First-principles data

Au3Ag4In2 [C2/m], (001) surface, 8.2 Å film; HSEsol+SOC; calculated electronic band gap: 0.0 eV
WMoGe2Si2 [P4/mmm]; HSE12s+SOC; calculated electronic band gap: 0.0 eV
Ca$_2$V$_2$O$_7$ [C2/m, monoclinic]; GW (G0W0@PBE); calculated electronic band gap: 5.8 eV; vs experimental value: Ca2V2O7 (P-1): band gap = 2.67 eV (powder, UV-visible absorption edge)
AgAlS$_2$ [Pna2$_1$, orthorhombic]; GW (G0W0@PBE); calculated electronic band gap: 3.2 eV; vs experimental value: AgAlS2 (chalcopyrite, I-42d): band gap = 3.13 eV